Computed values

Formula  Symmetry  Case  Functional  Calculated band gap Eg [eV]  observed
rock-salt CsCl  Fm-3m  -  HSE06  6.25  CsCl (Pm-3m): band gap 8.3 eV
CuFeS2  P1  -  r2SCAN  0.00  CuFeS2 (chalcopyrite, I-42d): band gap 0.53 eV (298 K)
Sn3Se2Br2  C2/m, monoclinic  -  r²SCAN+rVV10  0.76  -
PbSbO2I  Cmcm, orthorhombic  -  HSE06  2.50  PbSbO2I (alloy, I4/mmm): band gap 2.48 eV (UV/Vis diffuse reflectance)
MnNaSiO4  Pnma, orthorhombic  -  r²SCAN+U+rVV10  1.22  -
In4ZnCoSr  P4/mmm, tetragonal  -  r2SCAN  0.00  -
BeY2Ca2N4  P4/nmm, tetragonal  start: r²SCAN  GW (G0W0 from r²SCAN)  1.53  -
SrKSb  P4/nmm, tetragonal  -  optB86b-vdW  1.25  -
AgBaSeF  Cmme, orthorhombic  -  HSE06  2.98  -
calcite-type ScBO3  -  -  HSE06  6.30  -
Ti2Sr2Sb2OF2  I4/mmm, tetragonal  -  r2SCAN  0.00  -
Al2ZnSrSi  I4mm, tetragonal  -  PBE  0.00  -
RhPt4Ga3  Pbam  -  PBE  0.00  -
Pt2K3RbC4  P-3m1, trigonal  -  HSE06  1.61  -
Lu(OH)2Cl  P21/m  -  r²SCAN+rVV10  5.32  -
ZnBaF4  Cmc21, orthorhombic  -  PBE0  7.79  -